Ga7Al4As11 (space group R3m) was studied in r2SCAN, where its cell volume per atom equals 22.8 Å³/atom. MnFeAl4 (space group P4/mmm) (no spin) was studied in r2SCAN, where its cell volume per atom equals 12.7 Å³/atom. Within r2SCAN, HfPtAg2O5 (space group #2) is found to have a cell volume per atom of 12.9 Å³/atom. TaTiAlN4 (space group #139) was studied in r2SCAN, where its cell volume per atom equals 10.4 Å³/atom. Within r²SCAN+rVV10, WCuNO6 (space group #14) is found to have a cell volume per atom of 11.3 Å³/atom. Within r²SCAN+rVV10, Mo6SrSe6 (space group #147) is found to have a cell volume per atom of 22.6 Å³/atom. Within r²SCAN+rVV10, Ti2Te3 (space group Pbcn) is found to have a cell volume per atom of 25.6 Å³/atom. Within PBEsol, L12 PdNi3 is found to have a cell volume per atom of 11.5 Å³/atom. HfGaF7 (space group #14) was studied in r²SCAN+rVV10, where its cell volume per atom equals 11.9 Å³/atom. Within r2SCAN, lithium perrhenate (space group #217) is found to have a cell volume per atom of 30.4 Å³/atom. Experiment gives LiReO4 (P-1) a volume of 14.47 Å³/atom (diffraction). CaLuAgTe3 (space group P21/m) was studied in r²SCAN+rVV10, where its cell volume per atom equals 28.9 Å³/atom. Within r²SCAN+rVV10, Zn2Y2Se5 (space group #12) is found to have a cell volume per atom of 26.2 Å³/atom.